Computed values

MnIrSn (F-43m) / BEEF-vdW / volume 19.9 Å³ per atom [measured: volume 19.69 Å³/atom (diffraction)]
BaSn5 (P6/mmm, hexagonal) / r²SCAN+rVV10 / volume 29.7 Å³ per atom
cadmium antimonide (Pbca, orthorhombic) / PBE+D3 / volume 28.6 Å³ per atom [measured: volume 28.46 Å³/atom (diffraction)]
AsSeI (P21/c) / r²SCAN0 / volume 33.7 Å³ per atom [measured: volume 30.09 Å³/atom (diffraction)]
rhombohedral bismuth telluride / RPBE (remark: it relaxed far from the starting structure) / volume 45.6 Å³ per atom [measured: volume 33.87 Å³/atom (diffraction)]
orthorhombic perovskite samarium orthoferrite / optB88-vdW / volume 11.7 Å³ per atom [measured: volume 11.64 Å³/atom (296 K, diffraction)]
layered LiVO2 (R-3m) / r²SCAN+rVV10 / volume 8.7 Å³ per atom
laurite (ruthenium disulfide) / revPBE+D3 / volume 14.4 Å³ per atom [measured: volume 14.72 Å³/atom (diffraction)]
As2Mn2Sr (P-3m1, trigonal) / PBE+D3 / volume 21.4 Å³ per atom
parawollastonite-type cadmium metasilicate / DFT (r2SCAN) / volume 12.7 Å³ per atom [measured: volume 12.62 Å³/atom (293 K, diffraction)]
AlBeHO5Si (P21/c, monoclinic) / BEEF-vdW / volume 9.0 Å³ per atom [measured: volume 8.67 Å³/atom (diffraction)]
Lu5In3 (P63/mcm) / RPBE / volume 28.2 Å³ per atom
beta-ruthenium tetraphosphide / AM05 / volume 15.2 Å³ per atom [measured: volume 15.44 Å³/atom (diffraction)]
CuDyGe (P63mc, hexagonal) / SCAN / volume 18.2 Å³ per atom
zinc-blende aluminum arsenide (F-43m, cubic) / rVV10 / volume 23.8 Å³ per atom [measured: volume 22.67 Å³/atom (diffraction)]
Cu2Sc (I4/mmm, tetragonal) / DFT-PBEsol / volume 14.6 Å³ per atom